| formula | space group | case | functional | remark | result | lab value |
|---|---|---|---|---|---|---|
| Hf3TaC4 | Cmmm | - | HSE06 hybrid DFT | - | density of states within about 0.2 eV of the Fermi level 0.142 states/eV per atom; shear modulus (Hill average) 222.9 GPa; Young's modulus (Hill average) 526.3 GPa; Poisson's ratio (Hill average) 0.180; longitudinal speed of sound in a polycrystal 6.590 km/s; transverse speed of sound in a polycrystal 4.115 km/s | - |
| tetragonal Ti-Nb-V-Bi compound TiNbVBi | I4/mmm, No. 139 | -0.5% biaxial strain in the (100) plane | r2SCAN+SOC | - | density of states within about 0.2 eV of the Fermi level 0.717 states/eV per atom | - |
| cubic Rh-Zn-Al compound Rh2ZnAl | Fm-3m, No. 225 | - | DFT (PBEsol) | - | density of states within about 0.2 eV of the Fermi level 0.273 states/eV per atom; mean Fermi velocity 7.961 10⁵ m/s; Drude plasma energy (mean over directions) 6.051 eV; resistivity times mean free path, ρλ (mean over directions) 11.40 10⁻¹⁶ Ω m² | - |
| orthorhombic Zr-Ru-Rh-Zn compound ZrRuRhZn | Pmmm, No. 47 | - | r2SCAN+rVV10 | - | density of states within about 0.2 eV of the Fermi level 0.505 states/eV per atom; mean Fermi velocity 4.307 10⁵ m/s | - |
| cubic Ba2ScRuO6 (barium scandium ruthenium oxide) | Fm-3m, No. 225 | - | DFT-LDA | not the ground state | density of states within about 0.2 eV of the Fermi level 0.503 states/eV per atom; spin polarisation near the Fermi level 25.37 %; largest spin moment on one atom 1.154 μB | ordered moment = 2.04 μB (for Ru, 3 K, neutron powder diffraction) |
| hexagonal close-packed Ti | - | +1% biaxial strain in the (10-10) plane | optB86b-vdW | - | density of states within about 0.2 eV of the Fermi level 1.173 states/eV per atom; mean Fermi velocity 2.641 10⁵ m/s; Drude plasma energy (mean over directions) 3.840 eV; resistivity times mean free path, ρλ (mean over directions) 11.50 10⁻¹⁶ Ω m²; energy relative to the unstrained cell 1.908 meV/atom; mean in-plane stress, positive in tension 1.799 GPa | unstrained Ti (P63/mmc): plasma energy = 2.52 eV (Drude fit by eye to infrared optical constants) |
| WMo2Al | Ama2 | - | WC | - | density of states within about 0.2 eV of the Fermi level 0.456 states/eV per atom | - |
| orthorhombic Zr-Ti-Ni compound ZrTiNi6 | Cmmm, No. 65 | - | r2SCAN meta-GGA | - | density of states within about 0.2 eV of the Fermi level 0.700 states/eV per atom | - |